First-principles data

Calculations on Zr4Fe4Si7 (space group I4/mmm) with r2SCAN yield a magnetic moment per atom of 0.00 Bohr magnetons per atom. Calculations on CaCoSn (space group No. 129) with r2SCAN+rVV10 yield a magnetic moment per atom of 0.00 Bohr magnetons per atom. Calculations on Ti4O5 (space group No. 87) with r2SCAN yield a magnetic moment per atom of 0.00 Bohr magnetons per atom. With r2SCAN, we obtain for Sr2CuO3 (space group No. 71) a magnetic moment per atom of 0.00 Bohr magnetons per atom. With r2SCAN+rVV10, we obtain for Ba2Ni2Rh (space group No. 166) a magnetic moment per atom of 0.15 Bohr magnetons per atom. Calculations on Ti2FeSi2 (space group No. 12) with r2SCAN yield a magnetic moment per atom of 0.00 Bohr magnetons per atom. With r2SCAN, we obtain for Nb2VO6 (space group P42/mnm) a magnetic moment per atom of 0.00 Bohr magnetons per atom. Calculations on Fe2TeO6 (space group P42/mnm) with r2SCAN+U yield a magnetic moment per atom of 0.00 Bohr magnetons per atom. Calculations on spinel CuCr2Se4 with r2SCAN yield a magnetic moment per atom of 0.75 Bohr magnetons per atom. Experiment gives CuCr2Se4 (Fd-3m) a saturation moment per atom of 0.7243 μB (single crystal, saturation magnetization). With r2SCAN, we obtain for Ga4NbO8 (space group No. 12) a magnetic moment per atom of 0.00 Bohr magnetons per atom. Calculations on SrBiF6 (space group R-3m) with r2SCAN+rVV10 yield a magnetic moment per atom of 0.11 Bohr magnetons per atom. With r2SCAN+rVV10, we obtain for Mn2RhS6 (space group No. 12) a magnetic moment per atom of 0.58 Bohr magnetons per atom. Calculations on tetragonal spinel Mn2TiO4 with r2SCAN+U yield a magnetic moment per atom of 0.00 Bohr magnetons per atom. When Mn2TiO4 (spinel, Fd-3m) is measured, the saturation moment per atom is 0.0643 μB. With r2SCAN+rVV10, we obtain for NiS6F2 (space group No. 12) a magnetic moment per atom of 0.00 Bohr magnetons per atom. With r2SCAN, we obtain for Sr2NiO4 (space group No. 227) a magnetic moment per atom of 0.57 Bohr magnetons per atom. Calculations on A-site-ordered perovskite YCu3Mn4O12 (space group No. 204) with r2SCAN+U yield a magnetic moment per atom of 0.50 Bohr magnetons per atom. In experiments on it, the saturation moment per atom is 0.47 μB (distorted perovskite, NaMn7O12 type, 4.2 K, magnetisation isotherms). Calculations on CuMnTeO6 (space group P42nm) with r2SCAN yield a magnetic moment per atom of 0.22 Bohr magnetons per atom. Calculations on Cu5O2(PO4)2 (space group P-1) with r2SCAN yield a magnetic moment per atom of 0.00 Bohr magnetons per atom. With r2SCAN+U, we obtain for NiGeO3 (space group No. 148) a magnetic moment per atom of 0.00 Bohr magnetons per atom. Calculations on Sc6SiTe5 (space group C2/m) with r2SCAN yield a magnetic moment per atom of 0.08 Bohr magnetons per atom. With r2SCAN+rVV10, we obtain for NaUBr4 (space group No. 12) a magnetic moment per atom of 0.50 Bohr magnetons per atom. Calculations on CoRhAs (space group Pnma) with r2SCAN yield a magnetic moment per atom of 0.28 Bohr magnetons per atom. Calculations on Ag2TcCl6 (space group No. 148) with r2SCAN+rVV10 yield a magnetic moment per atom of 0.00 Bohr magnetons per atom. Calculations on EuO(NO3) (space group No. 39) with r2SCAN+rVV10 yield a magnetic moment per atom of 1.00 Bohr magnetons per atom.